DFT results

Formula, Symmetry, Functional, Remark, Volume per atom [Å^3/atom], measured
ordered Al0.25In0.75N, "Pm-3m, cubic", GGA-PBEsol, -, 11.6, -
Br6 Cs1 K2 Rb3, "Cmmm, orthorhombic", SevenNet-l3i5 (machine-learned potential), -, 36.9, -
beta-Nb2N, P-31m, PET-OMAD-S (machine-learned potential), -, 13.2, -
Sc3In2N5, I4/mmm, SevenNet-l3i5 (machine-learned potential), -, 12.1, -
Al2 Cu1 Ni1, "Cm, monoclinic", PET-OMat-S (machine-learned potential), -, 12.8, -
ordered CdSe0.5Te0.5, "P3m1, trigonal", DFT-LDA, -, 30.1, -
Ga13C2, R-3m, PBE+D3(BJ), -, 19.8, -
zinc metastannate, "C2/m, monoclinic", DFT-LDA, -, 12.5, -
Co1 Ni1 Si4, "C2/m, monoclinic", PET-OMat-S (machine-learned potential), -, 12.9, -
S8 Ta1 W2 Zr1, "Pmm2, orthorhombic", r2SCAN+D3(BJ), -, 19.3, -
galena (lead sulfide), -, r²SCAN, -, 26.4, volume = 26.15 Å³/atom (diffraction)
Ge2 O8 Si1 Zr1, "Pmmm, orthorhombic", AM05, -, 10.2, -
BiTaSe4, Cm, PBE+D3(BJ), -, 25.1, -
Mo1 Nb1 Si4, "Cmmm, orthorhombic", GGA-PBE, -, 14.2, -
Pd1 Si2 Ti1, "P21/m, monoclinic", GGA-PBEsol, -, 14.7, -
Pt4SiGe, Cmmm, GGA-PBEsol, -, 15.9, -
zinc-blende Si0.5Ge0.5, -, PET-MAD-S 1.6 (machine-learned potential), -, 21.4, -
CaB6, Pm-3m, MACE-MPA-0 (machine-learned potential), -, 10.1, volume = 10.21 Å³/atom (diffraction)
NaC, Immm, r²SCAN, -, 17.7, volume = 18.05 Å³/atom (diffraction)
S1 Ta1 Te1, "R3m, rhombohedral", DFT-LDA, -, 21.7, -
lithium bismuthate, "R-3c, rhombohedral", GGA-PBEsol, -, 12.0, -
Al4 As1 P2 Sb1, "R3m, rhombohedral", GGA-PBEsol, -, 23.0, -
Co2 Ni1 Ru1 Si8, "Pmmm, orthorhombic", r²SCAN, -, 13.2, -
K3P, P63/mmc, DFT-LDA, -, 31.5, -
KO3Cl phase II, "R3m, rhombohedral", MACE-MPA-0 (machine-learned potential), doubtful: it relaxed to a cell whose proportions differ from the given one's by over 8%, 18.9, KO3Cl (P21/m): volume = 17.05 Å³/atom (diffraction)
Al4 Co1 Ni2 Pt1, "P4mm, tetragonal", SevenNet-l3i5 (machine-learned potential), -, 12.6, -
O4 Si1 W1, "Cmmm, orthorhombic", GGA-PBEsol, -, 9.4, -
K3AuGe4, Pmmn, GGA-PBEsol, -, 29.6, volume = 30.13 Å³/atom (diffraction)
B2 TiRu, Pm-3m, GGA-PBE, -, 14.6, volume = 14.47 Å³/atom (diffraction)
S5 Se3 Sn3 Zr1, "P1, triclinic", r2SCAN+D3(BJ), -, 24.3, -
Al8 K1 La1, "C2/m, monoclinic", PET-OMat-S (machine-learned potential), -, 22.2, -
Cd6Se2STe3, P31m, Stillinger-Weber (force field), -, 30.2, -